Computed values

tetragonal K3Fe2F7 in I4/mmm was studied in PBE+U, where its net magnetic moment μ equals 0.00 μ_B/atom.

Within GGA-PBEsol, orthorhombic Nd2PtO4 in Cmmm (using the Nd2NiO4 cell parameters) is found to have a net magnetic moment μ of 0.00 μ_B/atom.

Within GGA-PBE, fluorite-type chromium(II) hydride (remark: not the ground state) is found to have a net magnetic moment μ of 0.29 μ_B/atom.

Within PBE+U, trigonal Eu3Al2Ge4O14 in P321 is found to have a net magnetic moment μ of 0.91 μ_B/atom.

Within HSE, gamma-HMnO2 in P21/c (at 8 GPa) is found to have a net magnetic moment μ of 0.00 μ_B/atom.

orthorhombic Li2MnF4 in Cmmm (biaxial ε∥ = +2%, (001) plane) was studied in PBE+U, where its net magnetic moment μ equals 0.71 μ_B/atom.

orthorhombic FePd2Pt in Pmmm (uniaxial [010] strain of -0.8%) was studied in GGA-PBEsol, where its net magnetic moment μ equals 0.99 μ_B/atom.

Within DFT-LDA, Li2IrMoO6 in R-3 is found to have a net magnetic moment μ of 0.08 μ_B/atom.

orthorhombic MnFeNi6 in Cmmm was studied in DFT-LDA, where its net magnetic moment μ equals 1.15 μ_B/atom.

triclinic BiMn6CoO12 in P1 was studied in r²SCAN, where its net magnetic moment μ equals 1.30 μ_B/atom.

Within revPBE, monoclinic FeCoB2 in P21/m (uniaxial [001] strain of +3%) is found to have a net magnetic moment μ of 0.28 μ_B/atom.

cubic perovskite barium ruthenium trioxide in Pm-3m was studied in HSEsol, where its net magnetic moment μ equals 0.43 μ_B/atom. When it is measured, the saturation moment per atom is 0.16 μB (3C cubic perovskite).